Calculated properties

Q: What does r²SCAN+rVV10 give for Mo3Ru2Ni(11-20) surface in #187 (thickness t = 6.8 Å)?
A: The DOS near E_F (about ±0.2 eV) is 1.006 states/eV per atom.

Q: What does r²SCAN+D3(BJ) give for a neutral barium self-interstitial (Ba_i) in Ba2ScRuO6 in #225 (30 atoms per supercell, pure elements as reference) (remark: not the ground state)?
A: The formation energy is 7.90 eV.

Q: What does GGA-PBEsol give for the (001) surface of HoVO4 in I41/a (5.5 Å film)?
A: The highest spin moment of any atom is 3.836 Bohr magnetons.

Q: What does r²SCAN give for AlGa2N3 in #36?
A: The a-axis length is 9.478 Å, the unit-cell parameter b is 5.470 Å, the length of lattice vector c is 5.129 Å, the mass per unit volume is 5.207 g/cm³, the mean NN distance is 1.905 Å and the shortest interatomic contact is 1.882 Å.

Q: What does r²SCAN give for the (010) surface of RbTlAu2I4 in I222 (8.5 Å film)?
A: The mean NN distance is 2.838 Å, the geometric slab thickness excluding atomic radii is 7.915 Å and the shortest interatomic contact is 2.575 Å.

Q: What does PET-OMat-S (machine-learned potential) give for VW2GeSi5 in I4mm?
A: The formation energy is -0.30 eV/atom.

Task: estimate the HSE result for neutral oxygen in an interstitial position (O_i) in Mg2AgF5 in #63 (48 atoms per supercell, pure elements as reference) (remark: doubtful).
Answer: formation energy 2.92 eV

Task: estimate the r²SCAN result for MgTaCu4 in #216.
Answer: DOS near E_F (about ±0.4 eV) 0.629 states/eV per atom

Q: What does GGA-PBEsol give for an iodine-on-selenium substitution (I_Se) (next to 4 Hg) in Hg3Zn5S5Se3 in #156 (1 of 9 replaced)?
A: The substitutional energy is 0.50 eV.

Task: estimate the HSE result for YSbS3(010) surface in #11 (thickness t = 10.1 Å).
Answer: computed E_g^dir 2.203 eV

Q: What does r²SCAN give for a neutral missing sulfur atom (v_S) (site 4 of 4) in TaMoS4 in #1 (36 atoms per supercell, pure elements as reference) (remark: doubtful: it includes the strain energy of another functional's geometry)?
A: The formation energy is 2.75 eV.

Q: What does BEEF-vdW give for a strontium-on-barium substitution (Sr_Ba) in BaTaSe3 in #194 (1 of 6 replaced) (remark: doubtful: it includes the strain energy of another functional's geometry)?
A: The substitutional energy is 0.47 eV.

Q: What does r²SCAN give for Pd12AgSn3 in #123?
A: The a-axis length is 4.007 Å and the length of lattice vector c is 15.84 Å.

Q: What does B1WC give for a neutral Te vacancy (site 4 of 5) in MgHg4Te5 in R3m (40-atom cell)?
A: The computed widest gap in the density of states around E_F is 0.732 eV and the computed energy gap between occupied and unoccupied states is 0.732 eV.

Task: estimate the PET-OMat-S (machine-learned potential) result for PtNiSn2 in #99.
Answer: mean atomic volume 18.6 Å3/atom

Q: What does r²SCAN give for Pb substituting for Zr (site 1 of 3) in HfZr5N6 in P-6m2 (1 in 20)?
A: The a-axis length is 3.193 Å, the length of lattice vector c is 16.55 Å, the mean distance between the dopant and its 6 nearest neighbours is 2.481 Å and the per-atom volume change ΔV/V_0 is 1.621 %.

Q: What does r²SCAN give for SrV2O6(110) surface in #12 (thickness t = 6.7 Å) (remark: doubtful: the cells may differ in a second way, such as a distortion that only some of them made, so their differences needn't come from the stated change)?
A: The surface energy is 0.33 J m⁻².

Task: estimate the r²SCAN result for a neutral missing nickel atom (v_Ni) in LaScNiP2 in #186 (30-atom host supercell) (remark: doubtful: the average over energy may be far from the value at the Fermi level itself, and can even change the other way).
Answer: DOS near E_F (about ±0.4 eV) 0.203 states/eV per atom

Q: What does HSE give for NaLi2Sc6Nb3N12 in #42?
A: The electron effective mass m* is 0.51 m0.

Task: estimate the PET-OMat-S (machine-learned potential) result for a neutral Tl vacancy in Cs4TlBi3 in Pmm2 (32-atom cell, from the pure elements).
Answer: formation energy 0.61 eV

Task: estimate the HSE result for a neutral Si vacancy (site 1 of 5) in Ge10Si5C in P1 (32-atom cell) (remark: doubtful: the average over energy may be far from the value at the Fermi level itself, and can even change the other way).
Answer: DOS near E_F (about ±0.4 eV) 0.065 states/eV per atom

Q: What does r²SCAN give for a silicon-on-phosphorus substitution (Si_P) in Rb4CdP2 in #166 (1 of 8 replaced)?
A: The a-axis length is 5.984 Å, the length of lattice vector c is 27.99 Å, the ⟨d_NN⟩ at the dopant site is 2.481 Å and the per-atom volume change ΔV/V_0 is 1.616 %.

Task: estimate the r²SCAN result for CsAlCl4(100) surface in #62 (thickness t = 17.5 Å).
Answer: surface energy 0.12 J m⁻²

Q: What does rev-vdW-DF2 give for YRh2B2C(100) surface in #139 (thickness t = 9.4 Å) (remark: doubtful: it includes the strain energy of another functional's geometry)?
A: The surface energy is 2.16 J m⁻².

Q: What does HSE give for IrCo2Ga(110) surface in #216 (thickness t = 8.2 Å)?
A: The workfunction is 4.67 eV.

Q: What does WC give for a neutral thallium self-interstitial (Tl_i) in Cs4TlCl5 in #79 (40 atoms per supercell, pure elements as reference) (remark: doubtful: it includes the strain energy of another functional's geometry)?
A: The formation energy is 1.38 eV.

Task: estimate the optB86b-vdW result for Rh3Ge2 in P-3m1 (remark: doubtful).
Answer: DOS near E_F (about ±0.4 eV) 0.319 states/eV per atom

Q: What does GGA-PBEsol give for Heusler Rh2CuSn?
A: The formation energy is -0.36 eV/atom.

Q: What does rVV10 give for a 2D slab of InGaS2Se in #36 (N = 3 layers)?
A: The CBM depth below vacuum is 5.24 eV.

Q: What does GGA-PBEsol give for zincblende CdSe?
A: The mean atomic volume is 28.1 Å3/atom.
In the lab, CdSe (P63mc) shows a volume of 28.05 Å³/atom (diffraction).

Q: What does GGA-PBEsol give for a neutral Zr interstitial in Mg2Zr2Ti in I4/mmm (65-atom cell)?
A: The DOS near E_F (about ±0.4 eV) is 0.795 states/eV per atom.

Q: What does GGA-PBEsol give for Co4Fe4PdPt3Ni4 in C2/m?
A: The mass per unit volume is 11.98 g/cm³, the mean NN distance is 2.536 Å, the a-axis length is 8.876 Å, the unit-cell parameter b is 10.36 Å, the length of lattice vector c is 5.075 Å and the conventional unit-cell parameter β is 124.6 °.